Simulation summary

GGA-PBEsol gives BaMnAs₂ [I4/mmm] (at 1.5 gigapascals) a V/N of 22.7 Å³/atom. PET-OMat-S (machine-learned potential) predicts that Ta2NbIr3Ga3 [Ama2] has a transverse sound velocity v_t of the polycrystalline aggregate of 2.487 km s⁻¹ and a Debye temperature from elastic wave velocities of 330.1 K. SevenNet-l3i5 (machine-learned potential) gives UIr₆Ge₆ [P6/mmm] (remark: not the ground state) a compression modulus of 200 GPa. vdW-DF predicts that AsTe2 [C2/m] has a V/N of 37.5 Å³/atom. GGA-PBEsol predicts that HfV₂WO₁₀ [P4] has a strong-absorption onset (α = 10 μm⁻¹) of 3.077 eV, a refractive index at a wavelength of 589 nm of 2.613, an extinction coefficient at 589 nm of 0.161 and a refractive index at a wavelength of 193 nm of 1.619. optB88-vdW predicts that YInSTe [R3̄m] has a N(E) within ~0.2 eV of E_F of 0.080 states/eV per atom. PBEsol+DMFT gives MnRhPtNi [Pmmm] a largest long-lived d-shell local moment in the paramagnetic state of 3.536 μ_B and an instantaneous d-shell moment (maximum over sites) of 3.720 μ_B. SCAN gives Li2PbNb2O7 [I4/mmm] a conduction-band effective mass of 0.46 m_0. PET-OMat-S+D3(BJ) (machine-learned potential) gives C₂₄H₂₂N₂O₄ [P1̄] (at 1.5 gigapascals) (remark: without LO-TO splitting) a highest phonon wavenumber at q = 0 (without LO–TO splitting) of 3210 cm-1. HSE predicts that HfRh₆Sn [P4/mmm] has a calculated band gap of 0.00 eV. HSE06+D3 predicts that C₂As₂F₁₂N₂Te₄ [P2₁/c] (at 1 gigapascals) has a longest N–X distance (X = first-shell neighbor) of 1.153 Å and a volume change of -6.326 %. r2SCAN+rVV10+SOC gives CrMo₂O₈ [P3̄m1] a N(E) within ~0.4 eV of E_F of 0.298 states/eV per atom, a max. atomic spin moment m_s of 2.020 μ_B and a magnitude of the largest atomic orbital magnetic moment of 0.052 μ_B. GGA-PBEsol predicts that W5CoRu5Pt [Imm2] (on the lattice of Nb5CoRu5Pt) has a total magnetic moment per atom of 0.10 μB/atom. v2-sregTM gives Rh₂HgGa [P4₂/mmc] (remark: doubtful) a N(E) within ~0.4 eV of E_F of 0.470 states/eV per atom. LDA predicts that RuO₄ [C2/c] has a conduction-band effective mass of 2.70 m_0. HSE predicts that SrCa₃Po₄ [Pm3̄m] (+1.5% biaxial (110) strain at constant perpendicular cell length) has an average nearest-neighbor distance of 3.337 Å, a minimum distance from Po to its nearest neighbors of 3.337 Å and a longest Po–X distance (X = first-shell neighbor) of 3.362 Å. In the lab, CaMoO4 (I41/a) shows a band gap of 4.5 eV (tetragonal scheelite, single crystal, optical absorption). r2SCAN+rVV10 predicts that scheelite-type CaMoO4 [I41/a] has a calculated E_g (direct) of 3.606 eV. r2SCAN+rVV10 gives Sn₂GeS₆ [R3̄] (at 2 gigapascals) a conduction-band effective mass of 0.37 m_0. GGA-PBEsol predicts that Tl₂MnF₄ [I4/mmm] (remark: without LO-TO splitting) has a highest phonon wavenumber at q = 0 (without LO–TO splitting) of 371 cm-1. MACE-MPA-0 (machine-learned potential) predicts that Ca₆Cd₂N [Fm3̄m] has a V/N of 28.9 Å³/atom. HSEsol predicts that CaAl₂S₄ [I422] (uniaxial [100] strain of +1.6%) has a conduction-band effective mass of 0.46 m_0. PET-OMat-S (machine-learned potential) gives Ga4N3P [Amm2] a ΔH_f of -0.28 eV atom⁻¹. HSE predicts that MnZnF₄ [P1] (remark: not the ground state) has a ΔH_f of -2.70 eV atom⁻¹. HSE gives Mg₃Sb₂O₈ [Cmce] a calculated E_g (direct) of 3.484 eV.